PBEsol run on W6MoN7 [P-6m2], +2% biaxial strain in the (11-20) plane finished: D(E) averaged from about 0.4 eV below to about 0.4 eV above EF = 0.535 states/eV per atom, direction-averaged in-plane stress σip (positive for tension) = 14.93 GPa
LDA+U run on B3 ZnO, -0.5% isotropic strain within the (111) plane finished: volume = 10.7 Å³/atom; vs measured: unstrained ZnO (P63mc): volume 11.90 Å³/atom (298 K, diffraction)